Calculated properties

ordered Hf<sub>0.25</sub>Ti<sub>0.75</sub>Ge (space group Pmmm), point defect Hf<sub>Ti</sub><sup>0</sup> (next to 8 Ge and 4 Ti), vs. pure elements, 32 atoms/cell; PBEsol; ΔE<sub>f</sub>: 0.08 eV
MgLa<sub>3</sub>Y<sub>2</sub> (space group P4/mmm), (101)-oriented surface, thickness t = 10.6 Å; BLYP; DOS near E<sub>F</sub> (about ±0.2 eV): 1.452 states/eV per atom
Ta3Sn (space group Pm-3n); optB88-vdW; DOS near E<sub>F</sub> (about ±0.4 eV): 1.050 states/eV per atom
Ge<sub>6</sub>SiC (space group Cm), (010)-oriented surface, thickness t = 9.4 Å; HSE06; computed lowest direct bandgap: 0.571 eV
ordered Sn<sub>0.5</sub>Ge<sub>0.5</sub>Se (space group P2<sub>1</sub>/c), point defect O<sub>i</sub><sup>0</sup>, simulation box of 32 atoms; B3LYP; computed largest E<sub>g</sub> near the Fermi energy: 1.810 eV; computed occupied-unoccupied gap: 1.810 eV
PtZn (space group Pmmn); r2SCAN+SOC; V/N: 14.5 Å³ per atom [experiment: PtZn (P4/mmm): volume 14.40 Å³/atom (diffraction)]
Gd5V2O12 (space group C2), neutral O vacancy (site 6 of 6), 38-atom cell, from the pure elements; r2SCAN (remark: doubtful: it includes the strain energy of another functional's geometry); ΔE<sub>f</sub>: 4.34 eV
SnTiNb<sub>2</sub>S<sub>8</sub> (space group C2), point defect Bi<sub>Sn</sub>, substituted fraction x = 1/4; rVV10; ΔE<sub>sub</sub>: 0.47 eV